According to LDA, ordered AlP₀.₅Sb₀.₅ (R3m) (remark: without LO-TO splitting) has a highest Γ-point phonon frequency of 423 cm^-1. According to CHGNet 0.3.0 (machine-learned potential), B1 AlN (remark: without LO-TO splitting) has a highest Γ-point phonon frequency of 287 cm^-1. Measurements on AlN (F-43m) find a highest zone-centre phonon of 646 cm⁻¹ (film, infrared spectroscopic ellipsometry). According to PBE+D3(BJ), WS₂ (P6₃/mmc) ((0001) plane strained biaxially by -1.5%) (remark: without LO-TO splitting) has a highest Γ-point phonon frequency of 445 cm^-1. When WS2 (P63/mmc) is measured, the highest zone-centre phonon is 438 cm⁻¹ (at 300 K, by infrared reflectance, on a pressed pellet). According to PBEsol, sphalerite-type CdTe (external pressure of 4 GPa) (remark: without LO-TO splitting) has a highest Γ-point phonon frequency of 163 cm^-1. Experiment gives CdTe (F-43m) at ambient pressure a highest zone-centre phonon of 141 cm⁻¹ (Raman scattering). At the PET-OMat-S (machine-learned potential) level, RuCo₂PtSi₈ (R3m) (remark: without LO-TO splitting) shows a highest Γ-point phonon frequency of 367 cm^-1. At the GFN1-xTB (tight binding) level, TiSi₅N₈ (I4̄) (remark: without LO-TO splitting) shows a highest Γ-point phonon frequency of 796 cm^-1. At the PBEsol level, LiPO₃ (R3̄c) (remark: without LO-TO splitting) shows a highest Γ-point phonon frequency of 1212 cm^-1. According to PET-OMat-S (machine-learned potential), ordered In₀.₄Ga₀.₆P (R3m) (remark: without LO-TO splitting) has a highest Γ-point phonon frequency of 367 cm^-1. According to r2SCAN, MgSi (Cmcm) (remark: without LO-TO splitting) has a highest Γ-point phonon frequency of 416 cm^-1. According to PBE, ScAg₂ (I4/mmm) (+1.5% uniaxial strain parallel to [110]) (remark: without LO-TO splitting) has a highest Γ-point phonon frequency of 203 cm^-1. According to PET-OMat-S (machine-learned potential), ordered YAl₂.₅Ga₀.₅N₄ (P4/mmm) (cell parameters taken from Y₂Sc₅GaN₈) (remark: without LO-TO splitting) has a highest Γ-point phonon frequency of 597 cm^-1. According to PBEsol, NiSi2 (Fm-3m) (at 4 GPa) (remark: without LO-TO splitting) has a highest Γ-point phonon frequency of 346 cm^-1. At the PET-OMat-S (machine-learned potential) level, ordered Ga₀.₆Al₀.₄Sb (R3m) (remark: without LO-TO splitting) shows a highest Γ-point phonon frequency of 317 cm^-1. At the PBEsol level, zinc blende BP (biaxially strained by +2.25% in the (001) plane, cell otherwise fixed) (remark: without LO-TO splitting) shows a highest Γ-point phonon frequency of 790 cm^-1. As measured, unstrained BP (zinc blende, F-43m) has a highest zone-centre phonon of 794 cm⁻¹ (300 K, Raman scattering). According to PET-MAD-S 1.6 (machine-learned potential), ordered InCl₀.₂₅Br₀.₇₅ (Cmmm) (remark: without LO-TO splitting) has a highest Γ-point phonon frequency of 112 cm^-1. According to r2SCAN, ReSTe (F4̄3m) (remark: without LO-TO splitting) has a highest Γ-point phonon frequency of 449 cm^-1. According to r2SCAN+D4, CsKTe (F4̄3m) (remark: without LO-TO splitting) has a highest Γ-point phonon frequency of 86 cm^-1. According to LDA, Ge₂SbGaS₅ (P3m1) (remark: without LO-TO splitting) has a highest Γ-point phonon frequency of 308 cm^-1. At the PET-OMat-S (machine-learned potential) level, SrIn2Ag (P4/mmm) (remark: without LO-TO splitting) shows a highest Γ-point phonon frequency of 126 cm^-1. According to LDA, NaCdP (P63mc) (remark: without LO-TO splitting) has a highest Γ-point phonon frequency of 292 cm^-1. At the vdW-DF-cx level, WCrS₂Se₂ (P3m1) (remark: without LO-TO splitting) shows a highest Γ-point phonon frequency of 441 cm^-1. At the r2SCAN+rVV10 level, ordered In₀.₅Ga₀.₅Se (P3̄m1) (remark: without LO-TO splitting) shows a highest Γ-point phonon frequency of 273 cm^-1. At the PBEsol level, Na₆CdI₈ (Fm3̄m) (remark: without LO-TO splitting) shows a highest Γ-point phonon frequency of 176 cm^-1. At the PBE level, ordered Sc₀.₅In₀.₅N (R3̄m) ((0001) plane strained biaxially by -2%) (remark: without LO-TO splitting) shows a highest Γ-point phonon frequency of 587 cm^-1.